DFT results

When FeAu2Ni [P4/mmm] is calculated with WC, the formation energy from the elements is 0.13 eV per atom.
We ran PET-OMat-S (machine-learned potential) on Ta₃MoSi₄ [Pm] and found that its formation energy from the elements is -0.39 eV per atom.
When LaScAl₂O₆ [Fm3̄m] is calculated with PBE (remark: doubtful: it includes the strain energy of another functional's geometry), the formation energy from the elements is -3.01 eV per atom.
When CaNaO₂ [P4/mmm] is calculated with LDA (remark: doubtful: it includes the strain energy of another functional's geometry), the formation energy from the elements is -2.04 eV per atom.
We ran PBE on HfZrNb₂O₈ [Pm] and found that its formation energy from the elements is -2.89 eV per atom.
We ran PBEsol on NiAl [R-3m] (remark: doubtful: it includes the strain energy of another functional's geometry) and found that its formation energy from the elements is -0.41 eV per atom. Measurements on NiAl (β′, Pm-3m) find a formation enthalpy of -118 kJ/mol (298 K).
When In₃PAs₂ [P3m1] is calculated with PET-OMat-S (machine-learned potential), the formation energy from the elements is -0.23 eV per atom.
When Co₄NiGe₁₀ [I4/mmm] is calculated with r²SCAN (remark: doubtful: it includes the strain energy of another functional's geometry), the formation energy from the elements is -0.06 eV per atom.
We ran r²SCAN on TiSiCSn [Pmn21] (remark: doubtful: it includes the strain energy of another functional's geometry) and found that its formation energy from the elements is 0.12 eV per atom.
We ran PBEsol on CsTlCl2 [P-3m1] and found that its formation energy from the elements is -1.46 eV per atom.
When SbIn2As3 [P-6m2] is calculated with PET-OMAD-S (machine-learned potential), the formation energy from the elements is 0.04 eV per atom.
When GaAl [Cm] is calculated with PBEsol, the formation energy from the elements is 0.02 eV per atom.
We ran SevenNet-l3i5+D3(BJ) (machine-learned potential) on Cs2YAsSe [P-6m2] and found that its formation energy from the elements is -0.68 eV per atom.
We ran r2SCAN+D3(BJ) on MoSeTe [P-3m1] and found that its formation energy from the elements is -0.50 eV per atom.
We ran PET-MAD-S 1.6 (machine-learned potential) on ZnAu₂Sb₂ [I4/mmm] and found that its formation energy from the elements is 0.24 eV per atom.
We ran PBE on BaPbSi₂O₆ [Amm2] (remark: doubtful: it relaxed to a cell whose proportions differ from the given one's by over 8%) and found that its formation energy from the elements is -2.33 eV per atom.
When W₂Co₆P₃ [Pmmn] is calculated with PBE, the formation energy from the elements is -0.39 eV per atom.
We ran r²SCAN on YZnTlC2 [P-4m2] (remark: doubtful: it includes the strain energy of another functional's geometry) and found that its formation energy from the elements is 0.79 eV per atom.
When ZrW2TaSi8 [C222] is calculated with r²SCAN, the formation energy from the elements is -0.30 eV per atom.
When Al4PAs2Sb [Pm] is calculated with PBE+D3, the formation energy from the elements is -0.41 eV per atom.
We ran optB88-vdW on Zn6SSe5 [Cm] and found that its formation energy from the elements is -0.71 eV per atom.
When B20 RuGe [P213] is calculated with PBEsol, the formation energy from the elements is -0.32 eV per atom.
We ran rev-vdW-DF2 on ScInN2 [Cmmm] and found that its formation energy from the elements is -0.96 eV per atom.
We ran PBE on TaZrCN [R3m] (remark: doubtful: it includes the strain energy of another functional's geometry) and found that its formation energy from the elements is -1.12 eV per atom.
We ran WC on Hf₂GeSiO₈ [I4̄] and found that its formation energy from the elements is -2.97 eV per atom.
When YTaO₄ [P4̄m2] is calculated with PBEsol, the formation energy from the elements is -3.17 eV per atom. When YTaO4 (M' monoclinic, P2/c) is measured, the formation enthalpy is -2067 kJ/mol (powder, 298 K, oxide melt solution calorimetry with literature oxide enthalpies).
When SnTaS₂Se₂ [P3m1] is calculated with PBE+D3(BJ), the formation energy from the elements is -0.54 eV per atom.
When Pt3Zn3In2 [Pmm2] is calculated with PBEsol, the formation energy from the elements is -0.34 eV per atom.
When InAlAsSb [Pmm2] is calculated with PBE+D4, the formation energy from the elements is -0.16 eV per atom.
We ran SevenNet-0 (machine-learned potential) on SrCaTi₂O₆ [I4̄2m] and found that its formation energy from the elements is -3.17 eV per atom.
When TaMoCo6 [P4/mmm] is calculated with PBE, the formation energy from the elements is -0.13 eV per atom.
We ran LAK on Sn₂STe [P4/mmm] (remark: doubtful: it includes the strain energy of another functional's geometry) and found that its formation energy from the elements is -0.12 eV per atom.